crystal & space group & system & functional & remark & volume per atom [Å^3/atom] & observed \\
\hline
C4N5Se3 & #2 & -2% equibiaxial strain in (001) & rVV10 & - & 14.3 & - \\
PbGe3C2 & P3m1 & - & r2SCAN & - & 17.9 & - \\
ScRh4Ga3 & Pmmm & - & MS-PBEl & - & 14.2 & - \\
Ag2BaSiSe2Te2 & #42 & - & PET-OMAD-S (machine-learned potential) & - & 28.0 & - \\
CsCl-type lanthanum phosphide & - & - & PBEsol & - & 23.2 & LaP (Fm-3m): volume 27.18 Å³/atom (diffraction) \\
Mo5NbTi & #42 & - & PBEsol & - & 15.7 & - \\
In2AuPd2Co & #115 & - & PBEsol & - & 16.9 & - \\
TaSnTiSe6 & #156 & - & HSE06+D3(BJ) & - & 21.7 & - \\
Ru5Nb2Ta2 & #71 & - & PBEsol & - & 15.3 & - \\
Mo13V3 & #38 & - & PBEsol & - & 14.9 & - \\
ordered Sn0.5Ge0.5Se & #123 & - & PET-OMAD-S (machine-learned potential) & - & 23.9 & - \\
HfZr3O8 & P1 & -0.75% biaxial strain in the (001) plane & r2SCAN & - & 11.2 & - \\
cubic Ba2BiTaO6 & Fm-3m & - & revTPSS & - & 16.0 & - \\
SnMn2YSi & #107 & - & PBEsol & not the ground state & 17.4 & - \\
AuCuNi2S8 & #12 & - & rev-vdW-DF2 & - & 17.3 & - \\
Rh4W & #87 & - & PBEsol & - & 14.0 & - \\